Calculated properties

## Pb1 Ta3 (I-42m, no. 121), -1.5% biaxial strain in the (110) plane
r²SCAN+rVV10 results
calculated band gap: 0.00 eV
experiment: unstrained Pb1 Ta3 (Pm-3n): band gap 0 eV (a metal, no gap)

## Ca1 H1 Mg1 P1 (R-3m, no. 166), +2% biaxial strain in the (0001) plane, other dimensions held
r2SCAN results
hole mass (harmonic mean over directions): 0.448 m_e
energy relative to the unstrained cell: 6.448 meV/atom
mean in-plane stress, positive in tension: 2.795 GPa

## HfSi (Fm-3m)
RPA@r²SCAN results
formation energy: -0.46 eV per atom
experiment: HfSi (Pnma): formation enthalpy -142 kJ/mol (298 K)

## Ag2 F2 Se1 Sr2 Te1 (Cm, no. 8)
SevenNet-0 (machine-learned potential) results
volume: 22.0 Å³ per atom

## C4 F4 N4 S1 Se3 Sn4 (Pm, no. 6), -0.75% biaxial strain in the (001) plane
r²SCAN+rVV10 results
volume: 20.1 Å³ per atom

## AgZn2GaS4 (C2)
N12-SX results
remark: doubtful: it includes the strain energy of another functional's geometry
energy relative to the I-42m order: 11.94 meV/atom

## Ga1 In3 Mg4 (P4/mmm, no. 123)
HSE06 results
remark: doubtful: it includes the strain energy of another functional's geometry
formation energy: -0.12 eV per atom

## Cr4 S8 Sn1 (F-43m, no. 216), spins parallel
HSE06 results
net magnetic moment: 0.90 μB per atom

## face-centered cubic argon
PET-OMAD-S+D3(BJ) (machine-learned potential) results
volume: 38.6 Å³ per atom

## Nb5Se4 (I4/m), -1.5% uniaxial strain along [100]
GFN1-xTB (tight binding) results
density of states within about 0.2 eV of the Fermi level: 1.500 states/eV per atom

## β-MgMoO4 (C2/m), -2.25% biaxial strain in the (001) plane
PBEsol results
volume: 13.0 Å³ per atom
experiment: unstrained MgMoO4 (C2/m): volume 13.23 Å³/atom (293 K, diffraction)

## Pt1 Rh5 (P-62m, no. 189)
r2SCAN results
elastic constant C33: 413.5 GPa
elastic constant C44: 67.54 GPa
Poisson's ratio (Hill average): 0.343
longitudinal speed of sound in a polycrystal: 5.404 km/s
transverse speed of sound in a polycrystal: 2.643 km/s
elastic Debye temperature: 366.5 K

## ScIn3S6 (R-3), +1% biaxial strain in the (10-10) plane
r2SCAN results
lattice constant a: 6.542 Å
lattice constant c: 35.69 Å
density: 4.341 g/cm³
mean distance to the nearest neighbour: 2.566 Å
shortest distance from Sc to its first shell of neighbours: 2.568 Å
longest distance from Sc to its first shell of neighbours: 2.628 Å

## Ru2 Te3 (R-3, no. 148)
r2SCAN results
formation energy: -0.17 eV per atom

## Si2GeC3 (Cm), -0.8% biaxial strain in the (100) plane
PET-MAD-S 1.6 (machine-learned potential) results
volume: 10.7 Å³ per atom

## Al1 Ga2 N2 P1 (P3m1, no. 156)
MACE-MPA-0 (machine-learned potential) results
volume: 13.9 Å³ per atom